Experimentally, LaAg (Pm-3m) has a = 3.792 Å (1.8 K, neutron diffraction). LaAg (Pm-3m) was studied in DFT-PBEsol, where its density equals 7.763 g/cm³, its mean distance to the nearest neighbour equals 3.249 Å, its lattice constant a equals 3.751 Å and its mean distance from the Ag site to its 8 nearest neighbours equals 3.249 Å.
In experiments on NiTe (P63/mmc), the density is 8.37 g/cm³ (NiAs type, X-ray density, X-ray powder diffraction) and a = 3.98, c = 5.38 Å (NiAs type, X-ray diffraction). Within DFT-PBEsol, hexagonal nickel(II) telluride is found to have a density of 8.741 g/cm³, a mean distance to the nearest neighbour of 2.612 Å, a lattice constant a of 3.972 Å, a lattice constant c of 5.181 Å and a mean distance from the Te site to its 6 nearest neighbours of 2.634 Å.
Within DFT-PBEsol, Rb4ICl3 (Pm-3m) is found to have a density of 3.045 g/cm³, a mean distance to the nearest neighbour of 3.397 Å, a lattice constant a of 6.794 Å, a mean distance from Cl to its 6 nearest neighbours of 3.397 Å and a mean distance from I to its 6 nearest neighbours of 3.397 Å.
In the lab, LaNi2B2C (I4/mmm) shows a = 3.793 Å (298 K). Within DFT-PBEsol, LaNi2B2C (I4/mmm) is found to have a density of 7.053 g/cm³, a mean distance to the nearest neighbour of 1.886 Å, a lattice constant a of 3.744 Å, a lattice constant c of 9.742 Å and a mean distance from the La site to its 4 nearest neighbours of 2.647 Å.
In experiments on unstrained BAs (F-43m), the density is 5.22 g/cm³. Within DFT-PBEsol, zinc-blende boron arsenide (uniaxially strained by -1.5% along [110]) is found to have a density of 5.279 g/cm³, a mean distance to the nearest neighbour of 2.055 Å, a shortest distance from B to its first shell of neighbours of 2.055 Å, a longest distance from B to its first shell of neighbours of 2.068 Å and a mean transverse strain of 0.209 %.
As measured, YCu2In (Fm-3m) has a = 6.601 Å (MnCu2Al type). Heusler YCu2In (Fm-3m) was studied in DFT-PBEsol, where its density equals 7.857 g/cm³, its mean distance to the nearest neighbour equals 2.832 Å, its lattice constant a equals 6.539 Å and its mean distance from the Cu site to its 8 nearest neighbours equals 2.832 Å.
SrMgO2 (P4/mmm) was studied in DFT-PBEsol, where its density equals 4.328 g/cm³, its mean distance to the nearest neighbour equals 2.390 Å, its mean distance from Sr to its 6 nearest neighbours equals 2.399 Å and its mean distance from Mg to its 6 nearest neighbours equals 2.399 Å.
As measured, unstrained AlP (cubic, F-43m) has a density of 2.4 g/cm³ (300 K). cubic aluminium phosphide (uniaxially strained by +1.6% along [001]) was studied in DFT-PBEsol, where its density equals 2.343 g/cm³, its mean distance to the nearest neighbour equals 2.372 Å, its shortest distance from Al to its first shell of neighbours equals 2.372 Å, its longest distance from Al to its first shell of neighbours equals 2.372 Å and its mean transverse strain equals -0.532 %.
Measurements on V2AlC (P63/mmc) find a density of 4.81 g/cm³ (polycrystal) and a = 2.91, c = 13.14 Å (powder, XRD). Within DFT-PBEsol, vanadium aluminum carbide MAX phase (P6_3/mmc) is found to have a density of 5.003 g/cm³, a mean distance to the nearest neighbour of 2.177 Å, a lattice constant a of 2.879 Å, a lattice constant c of 13.03 Å and a mean distance from the V site to its 3 nearest neighbours of 1.997 Å.
Experimentally, CuInSe2 (I-42d) has a density of 5.75 g/cm³ and a = 5.751, c = 11.552 Å (tetragonal). chalcopyrite copper indium diselenide (I-42d) was studied in DFT-PBEsol, where its density equals 5.784 g/cm³, its mean distance to the nearest neighbour equals 2.452 Å, its lattice constant a equals 5.768 Å, its lattice constant c equals 11.61 Å and its mean distance from the Se site to its 4 nearest neighbours equals 2.508 Å.
Within DFT-PBEsol, Al3N2As (I-4m2) is found to have a density of 3.713 g/cm³, a mean distance to the nearest neighbour of 2.019 Å, a lattice constant a of 3.403 Å, a lattice constant c of 14.20 Å and a mean distance from the N site to its 4 nearest neighbours of 1.953 Å.
Within DFT-PBEsol, SnSi3 (R3m) is found to have a density of 3.613 g/cm³, a mean distance to the nearest neighbour of 2.411 Å, a lattice constant a of 4.034 Å, a lattice constant c of 19.86 Å and a mean distance from the Sn site to its 4 nearest neighbours of 2.543 Å.
Within DFT-PBEsol, Na4H3F (Pm-3m) is found to have a density of 1.780 g/cm³, a mean distance to the nearest neighbour of 2.369 Å, a lattice constant a of 4.738 Å, a mean distance from F to its 6 nearest neighbours of 2.369 Å and a mean distance from H to its 6 nearest neighbours of 2.369 Å.
In the lab, LuPO4 (I41/amd) shows a density of 6.5 g/cm³ (single crystal, Ce-activated) and a = 6.785, c = 5.947 Å (xenotime, single crystal, single-crystal X-ray diffraction). zircon-type LuPO4 (I41/amd) was studied in DFT-PBEsol, where its density equals 6.524 g/cm³, its mean distance to the nearest neighbour equals 1.665 Å, its lattice constant a equals 6.796 Å, its lattice constant c equals 5.952 Å and its mean distance from the Lu site to its 8 nearest neighbours equals 2.295 Å.
Mg3ZnO4 (Pm-3m) ((001)-plane biaxial strain: -1%) was studied in DFT-PBEsol, where its density equals 4.495 g/cm³, its mean distance to the nearest neighbour equals 2.094 Å, its shortest distance from O to its first shell of neighbours equals 2.094 Å, its longest distance from O to its first shell of neighbours equals 2.131 Å and its strain normal to the (001) plane equals 0.772 %.
ZrTiC2 (P4/mmm) (1/1 superlattice) was studied in DFT-PBEsol, where its density equals 5.931 g/cm³, its mean distance to the nearest neighbour equals 2.245 Å, its lattice constant a equals 3.189 Å, its lattice constant c equals 4.490 Å, its mean distance from Zr to its 6 nearest neighbours equals 2.252 Å and its mean distance from Ti to its 6 nearest neighbours equals 2.252 Å.
Within DFT-PBEsol, TaTiW2 (P4/mmm) is found to have a density of 15.42 g/cm³, a mean distance to the nearest neighbour of 2.753 Å, a lattice constant a of 4.497 Å, a lattice constant c of 3.176 Å and a mean distance from the Ti site to its 8 nearest neighbours of 2.753 Å.
Ta3Mo (Fm-3m) was studied in DFT-PBEsol, where its density equals 15.62 g/cm³, its mean distance to the nearest neighbour equals 2.804 Å, its lattice constant a equals 6.476 Å, its mean distance from Mo to its 8 nearest neighbours equals 2.804 Å and its mean distance from Ta to its 8 nearest neighbours equals 2.804 Å.
Measurements on ScAg2In (Fm-3m) find a = 6.72 Å (diffraction). L21 ScAg2In was studied in DFT-PBEsol, where its density equals 8.372 g/cm³, its mean distance to the nearest neighbour equals 2.892 Å, its lattice constant a equals 6.679 Å and its mean distance from the In site to its 8 nearest neighbours equals 2.892 Å.
Within DFT-PBEsol, CuRu3 (P-6m2) is found to have a density of 11.67 g/cm³, a mean distance to the nearest neighbour of 2.598 Å, a lattice constant a of 2.673 Å, a lattice constant c of 8.431 Å and a mean distance from the Cu site to its 12 nearest neighbours of 2.657 Å.
TaNbCo6 (P-6m2) was studied in DFT-PBEsol, where its density equals 11.28 g/cm³, its mean distance to the nearest neighbour equals 2.451 Å, its lattice constant a equals 5.102 Å, its lattice constant c equals 4.097 Å and its mean distance from the Nb site to its 12 nearest neighbours equals 2.560 Å.
Within DFT-PBEsol, Al3InSb4 (P-43m) is found to have a density of 4.640 g/cm³, a mean distance to the nearest neighbour of 2.694 Å, a lattice constant a of 6.252 Å, a mean distance from Al to its 4 nearest neighbours of 2.680 Å and a mean distance from In to its 4 nearest neighbours of 2.793 Å.
Ga4P3N (P-43m) was studied in DFT-PBEsol, where its density equals 4.548 g/cm³, its mean distance to the nearest neighbour equals 2.154 Å, its lattice constant a equals 5.203 Å, its mean distance from P to its 4 nearest neighbours equals 2.329 Å and its mean distance from N to its 4 nearest neighbours equals 2.049 Å.
ZnCd3S4 (P-43m) was studied in DFT-PBEsol, where its density equals 4.733 g/cm³, its mean distance to the nearest neighbour equals 2.408 Å, its lattice constant a equals 5.711 Å, its mean distance from Zn to its 4 nearest neighbours equals 2.341 Å and its mean distance from Cd to its 4 nearest neighbours equals 2.520 Å.
TaW2 (I4/mmm) was studied in DFT-PBEsol, where its density equals 18.68 g/cm³, its mean distance to the nearest neighbour equals 2.745 Å, its lattice constant a equals 3.186 Å, its lattice constant c equals 9.607 Å and its mean distance from the W site to its 12 nearest neighbours equals 2.897 Å.
discandium carbide (P-3m1) was studied in DFT-PBEsol, where its density equals 3.215 g/cm³, its mean distance to the nearest neighbour equals 2.257 Å, its lattice constant a equals 3.288 Å, its lattice constant c equals 5.625 Å and its mean distance from the Sc site to its 3 nearest neighbours equals 2.257 Å.
In the lab, ZrN (Fm-3m) shows a density of 7.09 g/cm³ (cubic, 298 K) and a = 4.574 Å (cubic). rock-salt ZrN (Fm-3m) was studied in DFT-PBEsol, where its density equals 7.409 g/cm³, its mean distance to the nearest neighbour equals 2.276 Å, its lattice constant a equals 4.552 Å and its mean distance from the Zr site to its 6 nearest neighbours equals 2.276 Å.
AuCu2 (Fd-3m) was studied in DFT-PBEsol, where its density equals 13.56 g/cm³, its mean distance to the nearest neighbour equals 2.551 Å, its lattice constant a equals 6.822 Å and its mean distance from the Au site to its 16 nearest neighbours equals 2.860 Å.
TeSe3 (R-3c) was studied in DFT (r2SCAN) (remark: doubtful), where its density equals 6.029 g/cm³.
Ga2PBi (I-42d) was studied in DFT-PBEsol, where its density equals 6.283 g/cm³, its mean distance to the nearest neighbour equals 2.463 Å, its lattice constant a equals 5.887 Å, its lattice constant c equals 11.57 Å and its mean distance from the Bi site to its 4 nearest neighbours equals 2.711 Å.
Within DFT-PBEsol, Ti4CN2 (I4/mmm) is found to have a density of 5.101 g/cm³, a mean distance to the nearest neighbour of 2.065 Å, a lattice constant a of 4.205 Å, a lattice constant c of 8.523 Å and a mean distance from the Ti site to its first shell of neighbours of 2.100 Å.
Ti2NbCN2 (I4mm) was studied in DFT (r2SCAN), where its density equals 6.230 g/cm³, its mean distance to the nearest neighbour equals 2.111 Å, its lattice constant a equals 3.055 Å, its lattice constant c equals 13.06 Å and its mean distance from the Ti site to its 6 nearest neighbours equals 2.163 Å.